HSE06 predicts that orthorhombic CdHgIr₂O₆ (space group Amm2) has a calculated bandgap energy of 0.0 eV.

HSE06 gives tetragonal Cu₂AlGaS₄ (space group I4̄) a calculated bandgap energy of 2.6 eV.

HSE06 gives the monoclinic Ba₂LaNbO₆ (010) surface (space group C2/m) (12.3 Å thick layer) a calculated bandgap energy of 3.6 eV.

PBEsol gives K2AgInCl6 (space group Fm-3m) a calculated bandgap energy of 0.7 eV.

r2SCAN+rVV10 gives the monoclinic CsInSe₃ (100) surface (space group P2₁/c) (8.0 Å thick layer) a calculated bandgap energy of 2.2 eV.

GFN1-xTB (tight binding) predicts that monoclinic Nb₃WS₄Se₄ (space group Cm) has a calculated bandgap energy of 0.0 eV.

In the lab, Ta2O5 (phase not stated) shows a band gap of 4.0 eV (n-type). GLLB-SC predicts that the orthorhombic Ta₂O₅ (010) surface (space group Cmmm) (19.5 Å thick layer) has a calculated bandgap energy of 2.8 eV.

HSE06@PBE gives triclinic Bi₆Sb₂AsPO₈Cl₂ (space group P1) a calculated bandgap energy of 1.5 eV.

When MoO3 (Pnma) is measured, the band gap is 3.2 eV (orthorhombic alpha-MoO3). LDA predicts that orthorhombic MoO₃ has a calculated bandgap energy of 1.7 eV.

PBEsol predicts that the rhombohedral Mg₂CdZnS₄ (112̄0) surface (space group R3̄m) (3.7 Å thick layer) has a calculated bandgap energy of 2.7 eV.

Experiment gives bulk RbC8 (phase not stated) a band gap of 0 eV (a metal, no gap). PBE gives the hexagonal RbC₈ (101̄0) surface (space group P6/mmm) (12.8 Å thick layer) a calculated bandgap energy of 0.0 eV.

LDA gives W2MoSi6 (space group Immm) a calculated bandgap energy of 0.0 eV.

Experimentally, Sn (I41/amd) has a band gap of 0 eV (a metal, no gap). PBE+SOC predicts that β-Sn (space group I4₁/amd) has a calculated bandgap energy of 0.0 eV.

WC predicts that orthorhombic perovskite BaHfS₃ has a calculated bandgap energy of 1.2 eV.

LDA gives monoclinic Al₂InGaTeSe₃ (space group Cm) a calculated bandgap energy of 0.9 eV.

PBE gives tetragonal YInN₂ (space group P4/nmm) a calculated bandgap energy of 0.7 eV.

HSE06@PBE gives the tetragonal NaLiAsPN₄ (100) surface (space group I4̄) (12.4 Å thick layer) a calculated bandgap energy of 2.3 eV.

In the lab, bulk Ga0.5In0.5As (alloy, F-43m) shows a band gap of 0.75 eV. PBEsol predicts that the CuPt-ordered InGaAs₂ (112̄0) surface (space group R3m) (4.2 Å thick layer) has a calculated bandgap energy of 1.6 eV.

r2SCAN predicts that the cubic MoAl₁₂ (001) surface (space group Im3̄) (11.3 Å thick layer) has a calculated bandgap energy of 0.0 eV.

HSE06 gives a 2D sheet of MgSnGe₂O₄ a calculated bandgap energy of 3.3 eV.

HSE06@PBE predicts that a (101̄0) thin film of GaAs (ca. 10 Å thick, outermost arsenic exchanged for nitrogen) has a calculated bandgap energy of 0.5 eV.

rev-vdW-DF2 gives monoclinic PdNiSi₂ (space group P2₁/m) a calculated bandgap energy of 0.0 eV.

HSE06 gives the (010) surface of Ga3AlN3P (space group Cm) (6.7 Å film) a calculated bandgap energy of 2.7 eV.

Experimentally, Ti2O3 (R-3c) has a band gap of 0.1 eV (corundum, approximate, low-temperature insulating phase). BLYP predicts that corundum-type Ti₂O₃ has a calculated bandgap energy of 0.0 eV.

Experiment gives bulk Al2O3 (phase not stated) a band gap of 8.8 eV (approximate). HSE06@PBE gives the orthorhombic Al₂O₃ (010) surface (space group Pnnm) (14.6 Å thick layer) a calculated bandgap energy of 4.9 eV.

HSE06@PBE predicts that the hexagonal NaBaBi (101̄0) surface (space group P6̄2m) (22.3 Å thick layer) has a calculated bandgap energy of 0.8 eV.

revPBE+D3 predicts that Cd2Hg2ZnS5 (space group Imm2) has a calculated bandgap energy of 0.8 eV.

PBEsol gives the (100) surface of TaNbN2 (space group Imm2) (7.2 Å film) a calculated bandgap energy of 0.0 eV.

PBE predicts that a (110) film of Al (about 10 Å thick, with Cu for the outermost Al) has a calculated bandgap energy of 0.0 eV.

As measured, RuSi0.5Ge0.5 (alloy, P213) has a band gap of 0.2 eV (electrical transport). HSE06 gives monoclinic Ru₂GeSi (space group P2₁) (remark: doubtful: the step to a band edge, which was taken from another method's bands, may not hold here) a calculated bandgap energy of 0.6 eV.

r2SCAN+D4 gives the tetragonal KAg₂AsO₄ (100) surface (space group I4̄2m) (8.8 Å thick layer) a calculated bandgap energy of 1.1 eV.

PBEsol predicts that triclinic InGaP₂N₄O₂ (space group P1) has a calculated bandgap energy of 3.0 eV.